ZrTi2HfN4 (P3m1) by revTPSS -> average volume per atom 10.7 Å^3/atom
Zn4BeS4Se (R3m) by r2SCAN meta-GGA -> average volume per atom 19.2 Å^3/atom
zinc-blende InP (F-43m) by DFT (PBEsol) -> average volume per atom 25.4 Å^3/atom [experiment: volume = 25.41 Å³/atom (diffraction)]
SnLaAg (P6_3/mmc) by r2SCAN+SOC -> average volume per atom 27.2 Å^3/atom
BeO (F-43m) by CHGNet 0.3.0 (machine-learned potential) -> average volume per atom 7.0 Å^3/atom [experiment: BeO (P63mc): volume = 6.90 Å³/atom (diffraction)]
trigonal Se, -3% biaxial strain in the (10-10) plane by r2SCAN+D4 -> average volume per atom 27.2 Å^3/atom [experiment: unstrained Se (P3121): volume = 27.26 Å³/atom (diffraction)]
ordered PbSe0.5Te0.5 (Pmm2), +2.4% uniaxial strain along [010] by HSE06 hybrid DFT -> average volume per atom 33.3 Å^3/atom
BiMgTlBr6 (P312) by r2SCAN0 -> average volume per atom 35.8 Å^3/atom